Computed values

PBEsol predicts that CdGeLi₂S₂Te₂ (Fmm2) has a GH of 13.55 GPa, a VRH-averaged elastic modulus E of 35.79 GPa, a Hill-averaged Poisson ratio of 0.321, a polycrystalline longitudinal sound velocity of 3.458 km/s and a polycrystalline shear wave velocity of 1.776 km/s. PET-OMat-S (machine-learned potential) gives CdS₃Se₃Zn₅ (P3m1) an E_form of -0.72 eV atom⁻¹. rigid-ion Morse (force field) gives BaO₁₈Si₈Sr (P312) a mean atomic volume of 12.8 Å3/atom. PBEsol+SOC gives Ba3Cr2S6 (I4/mmm) a calculated energy band gap of 0.00 eV. r2SCAN gives KS₃Tl (Cmc2₁) (remark: without LO-TO splitting) a highest optical phonon frequency at Γ of 459 cm^-1. SevenNet-0 (machine-learned potential) predicts that AgGa₂PTe₂ (I4̄m2) has a C44 of 16.87 GPa, a Hill-averaged Poisson ratio of 0.343, a polycrystalline longitudinal sound velocity of 3.485 km/s, a polycrystalline shear wave velocity of 1.704 km/s and a Debye characteristic temperature from elastic data of 188.9 K. LDA gives hexagonal molybdenum phosphide (+3% biaxial strain parallel to (112̄0)) a mean atomic volume of 14.5 Å3/atom. In the lab, unstrained MoP (P-6m2) shows a volume of 14.35 Å³/atom (diffraction). PBEsol predicts that Al₃GaS₄Te₂ (Cm) (remark: doubtful: two programs disagree under PBEsol) has a mean atomic volume of 25.0 Å3/atom. rev-vdW-DF2 predicts that Fe₄PdTa (F4̄3m) has a DOS within ~0.2 eV of EF of 1.054 states/eV per atom, a spin polarization P close to the Fermi level of -25.63 % and a maximum atom-resolved spin moment of 1.654 Bohr magnetons. r2SCAN gives Cu₂Sn₂Sr (C2/m) (uniaxially strained by +2% along [001]) (remark: without LO-TO splitting) a highest optical phonon frequency at Γ of 196 cm^-1. r2SCAN gives Cu₂GaGeLa (I4mm) (at the lattice parameters of LaRh₂GaGe) a ρλ along the c-axis of 11.57 10⁻¹⁶ Ω m². rVV10 predicts that SSe₅Ti₂Zr (P3m1) has an E_form of -1.20 eV atom⁻¹.